Computed values

Compound & Space group & experimental value & Theory & Volume [Å³/atom] \\
\hline
rutile RuO$_{2}$ & - & volume 10.45 Å³/atom (diffraction) & CHGNet 0.3.0 (machine-learned potential) & 10.8 \\
PbSiGe$_{2}$ & I$\bar{4}$2d, No. 122 & - & LAK & 27.4 \\
β-Si$_{3}$N$_{4}$ & P6$_{3}$/m, No. 176 & volume 10.40 Å³/atom (295 K, diffraction) & LDA & 10.3 \\
In$_{2}$Ga$_{2}$PAs$_{2}$Sb & Pm, No. 6 & - & LAK & 27.8 \\
Hf$_{2}$ZrSTe$_{5}$ & Cm, No. 8 & - & r2SCAN+D3(BJ) & 29.7 \\
GaAl$_{5}$PSb$_{4}$As & Pm, No. 6 & - & PBE & 27.3 \\
rhombohedral LiNbO$_{3}$ & R3c, No. 161 & volume 10.55 Å³/atom (diffraction) & SevenNet-l3i5+D3(BJ) (machine-learned potential) & 10.8 \\
Mg$_{3}$In$_{2}$SiO$_{8}$ & Cm, No. 8 & - & SevenNet-0 (machine-learned potential) & 11.8 \\
Al2BPAs2 & I-4m2 & - & PBE & 19.4 \\
calcite CaCO3 & R-3c & volume 12.22 Å³/atom (diffraction) & PBE & 12.6 \\
Co$_{2}$Cu$_{3}$ & Immm, No. 71 & - & MACE-MPA-0 (machine-learned potential) & 11.5 \\
HfZrTi$_{2}$N$_{4}$ & R$\bar{3}$m, No. 166 & - & PET-MAD-S 1.6 (machine-learned potential) & 10.7 \\